Computed values

the lutetium silver vanadium oxide LuAgV4O12 (space group No. 2) (+1% biaxial strain parallel to (001)) was studied in GGA-PBEsol, where its a equals 5.620 Å, its unit-cell edge length b equals 7.167 Å, its c-axis lattice parameter equals 7.126 Å, its ρ equals 4.225 g/cm^3, its average nearest-neighbour interatomic distance equals 1.762 Å and its shortest O–neighbor distance in the first coordination shell equals 1.617 Å.
Within GGA-PBEsol, IrAgCd4Al2 (space group R3m) is found to have an a of 4.368 Å, a c-axis lattice parameter of 28.05 Å, a ρ of 8.638 g/cm^3, an average nearest-neighbour interatomic distance of 2.694 Å, a shortest Ag–neighbor distance in the first coordination shell of 2.819 Å and a largest Ag–ligand distance in the first coordination shell of 2.948 Å.
Measurements on FeO (Fm-3m) find a = 4.299 Å (rock salt, 299 K) and a density of 5.7 g/cm³ (wüstite). wüstite (FeO) was studied in GGA-PBE, where its a equals 4.311 Å, its ρ equals 5.957 g/cm^3, its average nearest-neighbour interatomic distance equals 2.155 Å, its shortest Fe–neighbor distance in the first coordination shell equals 2.155 Å and its largest Fe–ligand distance in the first coordination shell equals 2.155 Å.
Within GGA-PBEsol, Sn5SiGe6 (space group P3m1) (-3% biaxial strain in the (11-20) plane) is found to have an a of 4.189 Å, a c-axis lattice parameter of 20.21 Å, a ρ of 5.577 g/cm^3, an average nearest-neighbour interatomic distance of 2.494 Å, a shortest Sn–neighbor distance in the first coordination shell of 2.576 Å and a largest Sn–ligand distance in the first coordination shell of 2.764 Å.
Within PBE+D3(BJ), NbSSe (space group No. 156) is found to have an a of 3.357 Å, a c-axis lattice parameter of 23.66 Å, a ρ of 5.866 g/cm^3 and an average nearest-neighbour interatomic distance of 2.516 Å.
the palladium chromium oxide PdCrO2 (space group No. 12) was studied in GGA-PBE, where its a equals 5.003 Å, its unit-cell edge length b equals 2.976 Å, its c-axis lattice parameter equals 6.320 Å, its ρ equals 6.950 g/cm^3, its average nearest-neighbour interatomic distance equals 1.993 Å and its β angle of the conventional unit cell equals 104.8 °.
the sodium silver fluoride Na5AgF6 (space group No. 10) (uniaxially strained by +0.8% along [100]) was studied in GGA-PBE, where its a equals 5.884 Å, its unit-cell edge length b equals 3.337 Å, its c-axis lattice parameter equals 8.278 Å, its ρ equals 3.441 g/cm^3, its average nearest-neighbour interatomic distance equals 2.348 Å and its shortest Ag–neighbor distance in the first coordination shell equals 2.443 Å.
In the lab, unstrained MoN (hexagonal) shows a density of 9.2 g/cm³ (298 K). In the lab, unstrained MoN (hexagonal, N superlattice, P63mc) shows a = 5.725, c = 5.608 Å. delta-MoN (space group No. 186) (uniaxially strained by -3% along [0001]) was studied in GGA-PBEsol, where its a equals 5.746 Å, its c-axis lattice parameter equals 5.454 Å, its ρ equals 9.366 g/cm^3, its average nearest-neighbour interatomic distance equals 2.120 Å, its shortest Mo–neighbor distance in the first coordination shell equals 2.107 Å and its largest Mo–ligand distance in the first coordination shell equals 2.182 Å.
Within GGA-PBEsol, the barium copper zirconium oxide BaCuZrO4 (space group No. 107) (under an applied pressure of 8 GPa) is found to have an a of 3.748 Å, a c-axis lattice parameter of 12.61 Å, a ρ of 6.677 g/cm^3, an average nearest-neighbour interatomic distance of 2.062 Å, a shortest O–neighbor distance in the first coordination shell of 1.874 Å and a largest O–ligand distance in the first coordination shell of 2.092 Å.
Ta3Nb3Br16 (space group Cm) was studied in PBE+D3(BJ), where its a equals 12.20 Å, its unit-cell edge length b equals 7.044 Å, its c-axis lattice parameter equals 13.52 Å, its ρ equals 6.294 g/cm^3, its average nearest-neighbour interatomic distance equals 2.616 Å and its β angle of the conventional unit cell equals 107.5 °.
When AlTaO4 (C2/m) is measured, a = 12.135, b = 3.776, c = 6.449 Å (database entry for the structure in Z. Anorg. Allg. Chem. 596, on the paper's own axes). When unstrained AlTaO4 (alumotantite, Pbcn) is measured, the density is 7.47 g/cm³. Within GGA-PBEsol, the aluminum tantalum oxide AlTaO4 (space group No. 12) (-3.6% biaxial strain parallel to (001)) is found to have an a of 11.73 Å, a unit-cell edge length b of 3.649 Å, a c-axis lattice parameter of 6.600 Å, a ρ of 6.700 g/cm^3, an average nearest-neighbour interatomic distance of 1.826 Å and a shortest O–neighbor distance in the first coordination shell of 1.778 Å.
Experiment gives unstrained TiO2 (rutile, P42/mnm) a density of 4.26 g/cm³ (specific gravity). TiO2 (space group P3221) (+1.5% biaxial strain in the (0001) plane) was studied in GGA-PBEsol, where its a equals 5.798 Å, its c-axis lattice parameter equals 6.148 Å, its ρ equals 2.223 g/cm^3, its average nearest-neighbour interatomic distance equals 1.812 Å, its shortest Ti–neighbor distance in the first coordination shell equals 1.812 Å and its largest Ti–ligand distance in the first coordination shell equals 1.812 Å.
Within GGA-PBE, SrSnCrNbO6 (space group No. 216) (remark: not the ground state) is found to have an a of 7.943 Å, a ρ of 5.927 g/cm^3 and an average nearest-neighbour interatomic distance of 2.147 Å.
Within GGA-PBEsol, Al2PAs (space group No. 160) (+1% biaxial strain parallel to (0001)) is found to have an a of 3.983 Å, a c-axis lattice parameter of 19.21 Å, a ρ of 3.019 g/cm^3, an average nearest-neighbour interatomic distance of 2.401 Å, a shortest Al–neighbor distance in the first coordination shell of 2.372 Å and a largest Al–ligand distance in the first coordination shell of 2.458 Å.
In experiments on unstrained LiVO2 (R-3m), a = 2.83, c = 14.87 Å (298 K) and the density is 4.4 g/cm³. LiVO2 (space group R-3m) (-2% uniaxial strain along [0001]) was studied in GGA-PBEsol, where its a equals 2.775 Å, its c-axis lattice parameter equals 14.59 Å, its ρ equals 4.600 g/cm^3, its average nearest-neighbour interatomic distance equals 2.001 Å, its shortest V–neighbor distance in the first coordination shell equals 1.990 Å and its largest V–ligand distance in the first coordination shell equals 1.990 Å.
intermetallic Ag3Cu2NiSn2 (space group No. 38) (-1.5% biaxial strain parallel to (010)) was studied in GGA-PBEsol, where its a equals 4.381 Å, its unit-cell edge length b equals 5.778 Å, its c-axis lattice parameter equals 9.950 Å, its ρ equals 9.847 g/cm^3, its average nearest-neighbour interatomic distance equals 2.686 Å and its shortest Cu–neighbor distance in the first coordination shell equals 2.620 Å.
MgTiOs2C4 (space group P4mm) was studied in GGA-PBE, where its a equals 3.593 Å, its c-axis lattice parameter equals 7.393 Å, its ρ equals 8.711 g/cm^3 and its average nearest-neighbour interatomic distance equals 1.749 Å.
Measurements on unstrained Na3Sb (hexagonal, P63/mmc) find a density of 2.67 g/cm³ (calculated density). Measurements on unstrained Na3Sb (α, hexagonal, P63/mmc) find a = 5.36, c = 9.5 Å. Within GGA-PBEsol, hexagonal Na3Sb (space group No. 194) (+1.5% biaxial strain parallel to (0001)) is found to have an a of 5.383 Å, a c-axis lattice parameter of 9.408 Å, a ρ of 2.683 g/cm^3, an average nearest-neighbour interatomic distance of 3.117 Å, a shortest Sb–neighbor distance in the first coordination shell of 3.108 Å and a largest Sb–ligand distance in the first coordination shell of 3.486 Å.
the scandium indium aluminum nitride ScInAl2N4 (space group No. 82) (-1% biaxial strain parallel to (001)) was studied in GGA-PBEsol, where its a equals 4.640 Å, its c-axis lattice parameter equals 9.199 Å, its ρ equals 4.523 g/cm^3, its average nearest-neighbour interatomic distance equals 1.954 Å, its shortest In–neighbor distance in the first coordination shell equals 2.154 Å and its largest In–ligand distance in the first coordination shell equals 2.154 Å.
When LiFePO4 (Pnma) is measured, a = 10.337, b = 6.011, c = 4.695 Å (olivine, Pnma setting, X-ray powder diffraction, on the paper's own axes) and the density is 3.6 g/cm³ (triphylite). Within GGA-PBEsol, LiFePO4 (space group Pnma) (remark: not the ground state) is found to have an a of 10.23 Å, a unit-cell edge length b of 5.965 Å, a c-axis lattice parameter of 4.680 Å, a ρ of 3.669 g/cm^3, an average nearest-neighbour interatomic distance of 1.695 Å and a shortest P–neighbor distance in the first coordination shell of 1.533 Å.
In the lab, LaMnO3 (Pnma) shows a = 5.748, b = 7.692, c = 5.535 Å (diffraction, on the paper's own axes) and a density of 6.84 g/cm³. orthorhombic LaMnO3 was studied in r²SCAN, where its a equals 5.537 Å, its unit-cell edge length b equals 7.840 Å, its c-axis lattice parameter equals 5.539 Å, its ρ equals 6.681 g/cm^3, its average nearest-neighbour interatomic distance equals 2.077 Å and its shortest La–neighbor distance in the first coordination shell equals 2.418 Å.
Within GGA-PBE, intermetallic MnFe2Co (space group No. 10) (-1% biaxial strain parallel to (001)) is found to have an a of 2.435 Å, a unit-cell edge length b of 3.961 Å, a c-axis lattice parameter of 4.742 Å, a ρ of 8.325 g/cm^3, an average nearest-neighbour interatomic distance of 2.435 Å and a shortest Fe–neighbor distance in the first coordination shell of 2.435 Å.
Within r²SCAN, W3Re (space group Immm) (-0.8% uniaxial strain along [010]) is found to have an a of 3.160 Å, a unit-cell edge length b of 4.425 Å, a c-axis lattice parameter of 8.939 Å, a ρ of 19.60 g/cm^3, an average nearest-neighbour interatomic distance of 2.719 Å and a shortest W–neighbor distance in the first coordination shell of 2.719 Å.
As measured, Mg2Sn (Fm-3m) has a = 6.777 Å (fluorite type (C1)) and a density of 3.6 g/cm³ (antifluorite). antifluorite Mg2Sn (space group Fm-3m) was studied in GGA-PBEsol, where its a equals 6.742 Å, its ρ equals 3.627 g/cm^3 and its average nearest-neighbour interatomic distance equals 2.919 Å.